| Formula | Symmetry | Functional | Remark | Result | lab value |
|---|---|---|---|---|---|
| AlSb | F-43m | BEEF-vdW | - | ΔHf -0.17 eV/atom | formation enthalpy = -0.26 eV/atom (cubic, 298 K) |
| β-SeCl4 | - | MS2 | - | cell parameter a 17.291 angstrom; cell parameter along the b axis 10.120 angstrom; unit-cell parameter c 15.684 angstrom; unit-cell angle β 116.49 degrees | - |
| orthorhombic Cu2CdGeS4 | - | optB88-vdW | - | volume 20.4 Å3/atom | volume = 19.85 Å³/atom (diffraction) |
| pseudo-hollandite TlCr5Se8 | - | PBE+U | - | ΔHf -0.60 eV/atom | - |
| hexagonal BaFe12O19 | P63/mmc | LAK | - | site-resolved spin magnetic moment of Fe 3.92 μB; site-resolved spin magnetic moment of O 0.44 μB | ordered moment = 4.27 μB (single crystal, for Fe, 4 K, single-crystal neutron diffraction) |
| CsOs2O6 | Fd-3m | BLYP | - | volume 15.4 Å3/atom | - |
| half-Heusler HfCoSb | - | HSE06+D3 | - | cell parameter a 5.926 angstrom | a = 6.038 Å |
| cubic YbB6 | Pm-3m | PBE0 | - | ΔHf -0.44 eV/atom | - |
| CeRu4Sb12 | Im-3 | DFT-LDA | - | site-resolved spin magnetic moment of Ce 0.00 μB | - |
| A7 Sb | - | LAK | it relaxed far from the starting structure | cell parameter a 4.351 angstrom; unit-cell parameter c 13.716 angstrom | a = 4.307, c = 11.273 Å (A7, 299 K) |
| cubic BaSrTi2O6 | Fm-3m | DFT (PBE) | - | volume 12.6 Å3/atom | - |
| orthorhombic Bi2ZnB2O7 | Pba2 | revPBE | - | high-frequency dielectric constant ε∞ 4.52 | - |